Simulation summary

According to r2SCAN+U+rVV10, MoBr2Cl2 [No. 12] has a total magnetic moment per atom of 0.00 Bohr magnetons per atom.

According to r²SCAN, ScCo4Zn [No. 216] has a color coordinate L* of 82, an a* (CIELAB colour) of 6, a b* value of 4 and a chroma in the CIE L*a*b* colour space of 7.

According to r²SCAN, Hf4Ir7Ga6 [Im-3m] has an occupation n_4p per Ga atom of 2.4 and an occupied Ga 4p band center relative to the Fermi level of -3.53 eV.

According to r²SCAN, Li4Mg2HgTl [No. 115] has a T_vis of a 10 nm film of 56 %, a hyperbolic bandwidth of 0.00 eV and a mean imaginary dielectric constant ε₂ due to interband transitions at wavelengths of 800 to 2500 nm of 22.

At the r2SCAN+rVV10 level, CsPuBr5 [No. 2] shows a total magnetic moment per atom of 0.57 Bohr magnetons per atom.

At the r2SCAN+rVV10 level, C11H12N2S [No. 2] shows a DOS effective mass md* of the conduction band of 7.4 m₀, a 300 K effective density of conduction-band states NC of 5.1e+20 cm⁻³, an energy difference between the first and second conduction bands of 0.01 eV, a hole effective mass mh* of 5.5 m₀, a density-of-states mass md* for holes of 12 m₀ and a Nv at 300 K of 1e+21 cm⁻³.

At the r2SCAN+rVV10 level, C11H16NO5P [No. 4] shows a C46 of 0.9 GPa.

At the r²SCAN level, Sr2RhAu3In4 [No. 115] shows a ħω_p (intraband, unscreened) of 4.53 eV, a smallest eigenvalue of the unscreened plasma frequency tensor of 2.60 eV, a lowest-energy plasmon of 10.37 eV, a plasmonic quality factor −ε1/ε2 at 633 nm of 0.80, a solar-weighted absorptance of an optically thick sample of 33 % and a T_vis of a 10 nm film of 33 %.

At the r²SCAN level, SrNi4Ga2 [No. 140] shows a density of states at the Fermi level of 0.84 per eV per atom.

According to r²SCAN, Zr2NbAl [P4/mmm] has an average Zr Bader charge of 0.82 e, an average Nb Bader charge of -0.71 e and an average Al Bader charge of -0.92 e.

According to HSE, FrTl(SO4)2 [No. 148] has a calculated band-gap energy of 4.29 eV.

According to r²SCAN, TbRhSb [No. 62] has an average Tb Bader charge of 1.59 e, an average Rh Bader charge of -1.10 e and an average Sb Bader charge of -0.48 e.

At the r²SCAN level, Ca2CoRu3B4 [No. 115] shows an E_f of -0.38 eV per atom.

According to r²SCAN, Mg3InGa4 [No. 51] has an occupation n_4p per Ga atom of 2.5 and an occupied Ga 4p band center relative to the Fermi level of -3.29 eV.

According to r2SCAN+rVV10, C14H28CuN2O12S2 [No. 2] has a hole effective mass along [1−10] of 1.8 m₀ and a hole effective mass at 2 degrees from the crystallographic c direction of 22 m₀.

At the r²SCAN level, Ca2Ir3Sn [No. 166] shows a ħω_p (intraband, unscreened) of 3.33 eV, a smallest eigenvalue of the unscreened plasma frequency tensor of 3.11 eV, a lowest-energy plasmon of 9.20 eV, a plasmonic quality factor −ε1/ε2 at 633 nm of 0.78, a solar-weighted absorptance of an optically thick sample of 33 % and a T_vis of a 10 nm film of 28 %.

At the r²SCAN level, Sr2Cr2OSe2F2 [I4/mmm] shows an average atomic basin volume of strontium from Bader analysis of 17.0 Å3, an average atomic basin volume of chromium from Bader analysis of 10.9 Å3, an average atomic basin volume of oxygen from Bader analysis of 12.8 Å3, an average atomic basin volume of selenium from Bader analysis of 30.6 Å3 and an average atomic basin volume of fluorine from Bader analysis of 13.9 Å3.

At the r²SCAN level, YPt2Cu [No. 123] shows an E_f of -0.85 eV per atom.

At the r²SCAN level, ordered Sc2CuGa0.5Al0.5 [No. 166] shows a ħω_p (intraband, unscreened) of 3.08 eV, a lowest-energy plasmon of 13.76 eV, a solar-weighted absorptance of an optically thick sample of 49 %, a T_vis of a 10 nm film of 30 %, a hyperbolic bandwidth of 0.00 eV and a mean imaginary dielectric constant ε₂ due to interband transitions at wavelengths of 800 to 2500 nm of 22.

At the r²SCAN level, RhPt7 [No. 225] shows an E_f of 0.00 eV per atom.

At the HSE level, RbK4Br5 [I4/mmm] shows a calculated minimum direct band gap of 5.63 eV, a calculated band-gap energy (incl. SOC) of 5.46 eV and a calculated Eg^dir (with SOC) of 5.46 eV.

At the r²SCAN level, Zr7Bi [No. 225] shows an average atomic basin volume of zirconium from Bader analysis of 21.9 Å3 and an average atomic basin volume of bismuth from Bader analysis of 31.2 Å3.

At the r2SCAN+rVV10 level, SnCl4·2H2O [Pbcn] shows an E_f of -1.17 eV per atom.

At the HSE level, LaAgTe2 [P21/c] shows a calculated band-gap energy of 1.27 eV.

According to r2SCAN+U, Sr5Cr3F19 [No. 1] has an E_f of -3.73 eV per atom.

At the r²SCAN level, YOs2Si2 [No. 139] shows an interband contribution to ε2 at 0.5 eV of 45, an interband contribution to ε2 at 0.75 eV of 32, an interband contribution to ε2 at 1 eV of 23, an interband contribution to ε2 at 1.25 eV of 17, an interband contribution to ε2 at 1.5 eV of 11 and an interband contribution to ε2 at 2 eV of 7.7.

According to r2SCAN+rVV10, C13H11FeNO [No. 2] has an occupation n_2p per N atom of 3.5, a band center ε_2p − E_VBM of occupied N states of -3.71 eV, an occupation n_1s per H atom of 0.7, a band center ε_1s − E_VBM of occupied H states of -6.44 eV, an occupation n_3d per Fe atom of 6.7 and a band center ε_3d − E_VBM of occupied Fe states of -0.57 eV.

According to r²SCAN, KBiF6 [P42/mcm] has an average volume per atom of 17.6 A^3/atom. Experiment gives KBiF6 (P-4c2) a volume of 17.33 Å³/atom (diffraction).

According to HSE, Ba2AuHfSe5 [No. 36] has a calculated band-gap energy of 0.00 eV.

According to r²SCAN, CaCu2Al3 [No. 63] (remark: metallic, and in good metals electrons carry most of the heat) has a ratio of bulk modulus to shear modulus of 1.56, a speed of sound (longitudinal) of 6.09 km/s, a transverse speed of sound of 3.58 km/s, a mean sound speed of 3.97 km/s, a Debye temperature (ΘD) of 455 K and an amorphous limit of the lattice thermal conductivity of 1.1 W/mK.

At the r²SCAN level, Ba2Mg9In3 [No. 15] shows a 5d-projected local density of states at the Fermi level per eV per barium atom of 0.72, a 5s-projected local density of states at the Fermi level per eV per indium atom of 0.017 and a 5p-projected local density of states at the Fermi level per eV per indium atom of 0.37.

At the r2SCAN+rVV10 level, CsGaCl4 [No. 62] shows a b-axis hole effective mass of 2.0 m₀ and a mh* (∥ c) of 36 m₀.